compound & space group & method & shear modulus [GPa] & Young's modulus [GPa] & expt. \\
\hline
monoclinic Cu6Sn5 & - & r2SCAN & 44 & 113 & shear modulus 32.68 GPa (293 K, from Young's modulus and Poisson's ratio measured in compression), Young's modulus 112.3 GPa (nanoindentation) \\
B2 TiCo & Pm-3m & r2SCAN & 90 & 226 & shear modulus 54 GPa, Young's modulus 143 GPa \\
Ca4PI5 & C2/m & r2SCAN & 14 & 33 & - \\
PrPd2Ga3 & P6/mmm & PBEsol & 56 & 145 & - \\
AgZn2GaS4 & I-42m & r2SCAN+rVV10 & 27 & 74 & - \\
HfWTc2 & Fm-3m & r2SCAN & 128 & 331 & - \\
tavorite-type LiV(PO4)(OH) & - & r2SCAN+U+rVV10 & 63 & 156 & - \\
ZrMn6GaSn5 & P-6m2 & r2SCAN & 55 & 131 & - \\
ZrAl2Ge & I4/mmm & r2SCAN & 72 & 178 & - \\
CsAsF6 & R-3 & r2SCAN & 6 & 17 & - \\
Hf6ON & R-3 & r2SCAN & 89 & 225 & - \\
MgGa2SnN4 & Pc & r2SCAN & 86 & 220 & - \\